crystal, space group, theory, result, observed
Cs2MnVI6, No. 225, "r2SCAN+U, averaged at 300 K", average hole effective mass 3.40 mₑ, -
KNa2BO3, No. 59, "r2SCAN, averaged at 300 K", average hole effective mass 2.72 mₑ, -
Li8GeO6, No. 148, "a calculation of effective masses (r2SCAN on HSE06's structure, without spin-orbit coupling)", average hole effective mass 4.22 mₑ; conduction-band density of states effective mass 0.67 mₑ; effective electron mass m_n* in the direction of lowest mass 0.60 mₑ; maximum directional electron effective mass 0.73 mₑ; vertical energy gap from the conduction band edge to the next band up 3.34 eV; hole DOS mass 12.25 mₑ, -
AgBr, No. 129, "r2SCAN, averaged at 300 K", average hole effective mass 1.24 mₑ, "AgBr (Fm-3m): hole mass 0.79 m_e (single crystal, polaron mass; one of two values from band anisotropy, cyclotron resonance)"
MgHgSe2, P-4m2, "r2SCAN+rVV10, averaged at 300 K", average hole effective mass 0.85 mₑ, -
Na2ZnSiSe4, No. 121, "r2SCAN, averaged at 300 K", average hole effective mass 0.97 mₑ, -
LaSnI5, No. 63, "r2SCAN+rVV10, averaged at 300 K", average hole effective mass 0.53 mₑ, -
K3Cu3P2, No. 166, "r2SCAN, without spin-orbit coupling, averaged at 300 K", average hole effective mass 1.32 mₑ, -
MgGeI4, No. 10, "r2SCAN+rVV10, averaged at 300 K", average hole effective mass 1.03 mₑ, -
Ga4GeS4, I-4, "r2SCAN, averaged at 300 K", average hole effective mass 1.37 mₑ, -
M-YNbO4, -, "r2SCAN, averaged at 300 K", average hole effective mass 2.25 mₑ, -
RbHg2AsBr2, No. 115, "r2SCAN+rVV10, averaged at 300 K", average hole effective mass 0.41 mₑ, -
clinopyroxene CaZnGe2O6, -, "r2SCAN, averaged at 300 K", average hole effective mass 4.62 mₑ, -
NbNS, Pmmn, "r2SCAN+D4, averaged at 300 K", average hole effective mass 0.25 mₑ, -
ordered Ta0.5Nb0.5O2Cl, No. 6, "a calculation of effective masses (r2SCAN on HSE06+D3's structure, without spin-orbit coupling)", average hole effective mass 2.40 mₑ; conduction-band density of states effective mass 1.58 mₑ; effective electron mass m_n* in the direction of lowest mass 0.36 mₑ; vertical energy gap from the conduction band edge to the next band up 0.53 eV; hole DOS mass 4.10 mₑ; smallest principal effective mass of holes 1.11 mₑ, -
K2Ce(BO3)2, No. 166, "r2SCAN, averaged at 300 K", average hole effective mass 2.28 mₑ, -
FeIn2GaSe4, No. 1, "r2SCAN+rVV10, averaged at 300 K", average hole effective mass 0.75 mₑ, -
O3-NiO2, -, "r2SCAN+rVV10, averaged at 300 K", average hole effective mass 3.537 mₑ, -
SrCa2Sb2, No. 164, "r2SCAN+rVV10, averaged at 300 K", average hole effective mass 0.65 mₑ, -
defect chalcopyrite CdGa2S4, I-4, "r2SCAN, averaged at 300 K", average hole effective mass 1.32 mₑ, "hole mass 0.59 m_e (single crystal, 10 K, analysis of measured exciton spectra)"
Ga2S3, No. 166, "r2SCAN+rVV10, averaged at 300 K", average hole effective mass 0.86 mₑ, -
AgPt2Se3, P-3m1, "r2SCAN+rVV10, averaged at 300 K", average hole effective mass 0.85 mₑ, -
rhombohedral MoS2, -, "r2SCAN+D4, averaged at 300 K", average hole effective mass 0.76 mₑ, "MoS2 (2H, P63/mmc): hole mass 0.8 m_e (in the basal plane, 20 K, ARPES)"
TlBO3, No. 167, "a calculation of effective masses (r2SCAN on HSE06's structure, without spin-orbit coupling)", average hole effective mass 1.48 mₑ; conduction-band density of states effective mass 0.37 mₑ; effective electron mass m_n* in the direction of lowest mass 0.30 mₑ; maximum directional electron effective mass 0.61 mₑ; vertical energy gap from the conduction band edge to the next band up 3.46 eV; hole DOS mass 4.17 mₑ, -